First-principles data

According to r²SCAN, a neutral Si vacancy (V_{Si}) (next to 1 C) in Si7C [#215] (32-atom cell) has a maximum atomic displacement in the host lattice of 0.404 angstrom. At the r²SCAN level, LiGaS2 [Pna21] shows a computed max. energy gap near E_F of 3.671 eV and a computed ε(lowest unoccupied) − ε(highest occupied) of 3.671 eV. Measurements on it find a band gap of 4.15 eV (orthorhombic Pna21, single crystal, optical absorption). At the PBEsol level, a neutral Mg vacancy (V_{Mg}) in Cd3MgSe2Te2 [#6] (32-atom cell) shows an average outward breathing displacement of the defect's nearest neighbours of -0.343 angstrom and a maximum atomic displacement in the host lattice of 0.489 angstrom. According to WC, BaSrF2ClI [Pm] (remark: doubtful: it includes the strain energy of another functional's geometry) has a formation energy per atom of -3.12 eV atom⁻¹. According to SCAN, O at the N position (O_{N}) in Ti3CN2 [#164] (1 in 8) has a N(E) within ~0.4 eV of E_F of 0.372 states/eV per atom. According to PBE, a (001)-oriented surface of B20 cobalt monosilicide (6.6 Å film) has a surface formation energy of 1.90 J m⁻². At the vdW-DF-C09 level, a (110)-oriented surface of rubidium auride [#221] (11.9 Å film) shows a computed minimum direct energy gap of 0.258 eV. According to PBE, a (010) film of PtSi (about 7 Å thick, with Co for the outermost Pt) has a magnetic moment per atom of 0.05 μB/atom. According to LDA, Sb at the Bi position (Sb_{Bi}) (site 2 of 3) in nevskite (bismuth monoselenide) (1 in 18) (remark: doubtful: it includes the strain energy of another functional's geometry) has a substitutional energy of 0.28 eV. At the PBEsol level, Pt at the Ru position (Pt_{Ru}) in RuIr [#166] (1 in 16) shows a unit-cell edge length a of 2.686 angstrom, a c lattice constant of 13.21 angstrom, a mean distance between the dopant and its 12 nearest neighbours of 2.711 angstrom and a per-atom volume change ΔV/V_0 of 0.330 %. At the r²SCAN+D3(BJ) level, a two-dimensional crystal of PtTe [#166] (2 layers) shows a workfunction of 4.72 eV. At the LDA level, the (100) surface of SnGe [Pmna] (8.6 Å film, hydrogen-capped) shows an ionization potential of 4.58 eV. At the r²SCAN level, the (110) surface of Rb2NaCoF6 [Fm-3m] (6.1 Å film) shows a maximum spin magnetic moment on a single atom of 3.219 μB. According to PBE+D3(BJ), Ta2PdS3Se3 [#8] has a N(E) within ~0.2 eV of E_F of 0.182 states/eV per atom. At the PBE level, Sn3MgGe2Si2N8 [#1] shows a hole conductivity effective mass (directional harmonic mean) of 0.810 mₑ. At the PBE level, substitutional Ti (Ti_{Cr}) in chromium [#229] (1 in 32) (remark: doubtful) shows a unit-cell edge length a of 2.856 angstrom, a mean distance between the dopant and its 8 nearest neighbours of 2.521 angstrom and a per-atom volume change ΔV/V_0 of 1.082 %.